DFT results

orthorhombic Pd2Ni3GeSi3 (Amm2) by r2SCAN meta-GGA => longest center-to-vertex distance in the Ge coordination polyhedron 2.790 Å
monoclinic Ta7Mo (C2/m) by EAM (force field) => wavenumber of the lowest-lying optical phonon at the Brillouin zone centre (negative if imaginary) 83.75 cm^-1
tetragonal calcium metatantalate (P4/mmm) by HSE06 hybrid DFT => E_f -3.11 eV per atom
trigonal In7GaSe4S4 (P3m1), (0001) biaxial strain, ε = +1.5% by r2SCAN+D3(BJ) => volume per atom 27.9 Å³/atom
LaZn4 (Cmcm) by r2SCAN meta-GGA => DOS near EF (about ±0.2 eV) 0.534 states/eV per atom
Na2Se (Cmcm), on the lattice of Ag2Se by r2SCAN meta-GGA => computed band gap 2.33 eV
NiAs-type aluminum arsenide, +2% uniaxial strain parallel to [0001] by OFR2 => DOS near EF (about ±0.2 eV) 0.224 states/eV per atom, average band velocity magnitude at EF 5.925 10⁵ m/s, uniaxial normal stress (compression negative) 1.998 GPa
hexagonal V2MoSe6 (P-6m2) by r2SCAN+rVV10 => magnetic moment per atom 0.22 μB/atom
OsReO6, 2D sheet by r2SCAN meta-GGA (remark: doubtful) => work function 6.02 eV
Cs3SbF6 (R3) by HSE06 hybrid DFT => computed minimum vertical band gap 5.795 eV
Cs2Li4WO6 (P-3m1) by PET-OMat-S (machine-learned potential) (remark: without LO-TO splitting) => highest Γ-point phonon frequency 742 cm^-1
Ta5Ga3 (I4/mcm), -0.8% biaxial strain in the (110) plane by r2SCAN meta-GGA => computed band gap 0.00 eV
trigonal Cu3Nb2S8 (P-3m1), constrained to the Pd3Nb2S8 lattice by PBEsol+DMFT => computed band gap 0.00 eV
orthorhombic copper indium telluride (Pmn21) by mBEEF (remark: doubtful: the cell isn't fully relaxed) => computed band gap 0.00 eV; vs measured: CuInTe2 (I-42d): band gap = 0.95 eV
tetragonal Hf3ZrO8 (I-42m), (001) biaxial strain, ε = -1% by GGA-PBEsol => volume per atom 10.8 Å³/atom
orthorhombic Hf5Cr (Cmmm) by DFT-LDA => computed band gap 0.00 eV
monoclinic MnPdSb4 (P2/m), 90° spin-spiral state by GGA-PBEsol => volume per atom 21.4 Å³/atom
monoclinic Li4CdN2 (C2/m), (0001) biaxial strain, ε = -1.2% by HSE06 hybrid DFT (remark: doubtful) => effective mass of electrons 0.55 m₀
VCo3 (Pm-3m), +2% biaxial strain in the (111) plane by DFT-LDA => DOS near EF (about ±0.2 eV) 0.844 states/eV per atom, average band velocity magnitude at EF 2.830 10⁵ m/s, strain energy per atom 16.51 meV per atom, average in-plane stress (tensile positive) 12.20 GPa
monoclinic C7H3F2N (P21/m), at 2 GPa by G0W0+BSE => electron–hole binding energy of the lowest direct excitonic state 1.335 eV, lowest bright exciton energy 4.228 eV, RI at 589 nm (incl. excitons) 1.778
trigonal Pd2AuCoSn4 (P-3m1) by DFT-LDA => computed band gap 0.00 eV
cubic MgIrRhAl (F-43m) by r2SCAN meta-GGA => computed band gap 0.00 eV
monoclinic Cu8InSn2 (C2/m) by GGA-PBEsol => volume per atom 14.2 Å³/atom
orthorhombic NiCu3O6 (Cmmm) by CHGNet 0.3.0 (machine-learned potential) => wavenumber of the lowest-lying optical phonon at the Brillouin zone centre (negative if imaginary) 83.37 cm^-1
monoclinic NaGaCl3Br (Cm), -3.6% axial strain along [010] at fixed cross-section by GGA-PBEsol => strain energy per atom 2.717 meV per atom, uniaxial normal stress (compression negative) -0.530 GPa
triclinic C4H10Br2CuN10 (P-1) by BEEF-vdW (remark: doubtful: it includes the strain energy of another functional's geometry) => E_f 0.00 eV per atom
SrPd2ZnAl (I-4m2) by TM => DOS near EF (about ±0.2 eV) 0.439 states/eV per atom
triclinic C18H18Cl2N2O2 (P-1), (010) biaxial strain, ε = -1% by HSE06+D3(BJ) => effective mass of electrons 3.15 m₀
Ge3Se4 (Pbam) by MACE-MPA-0 (machine-learned potential) => volume per atom 25.7 Å³/atom
trigonal Al6N2P3As (P3m1), (0001) biaxial strain, ε = -1% by PET-OMat-S (machine-learned potential) => volume per atom 17.3 Å³/atom
trigonal Y2Pt4In3 (P-3m1), constrained to the Y2Co4In3 lattice by AM05 => computed band gap 0.00 eV
orthorhombic In3AlP2Sb2 (Amm2) by GGA-PBEsol => E_f -0.13 eV per atom